Simulation summary

DFT (r2SCAN) run on Ag3P11 (Cm), at 4.5 GPa finished: cell volume per atom = 19.1 A^3/atom [experimental value: Ag3P11 (Cm) at ambient pressure: volume = 20.31 Å³/atom (diffraction)]
DFT-PBEsol run on La2CuN3 (lanthanum copper nitride) (Immm), biaxial ε_∥ = +2.4%, (100) plane finished: cell volume per atom = 15.0 A^3/atom
PET-MAD-S 1.6 (machine-learned potential) run on LaY5As6 (C2/m), +1% biaxial strain in the (010) plane finished: cell volume per atom = 25.8 A^3/atom
PET-OMat-S (machine-learned potential) run on Pd6Te (palladium telluride) (R-3m) finished: cell volume per atom = 16.3 A^3/atom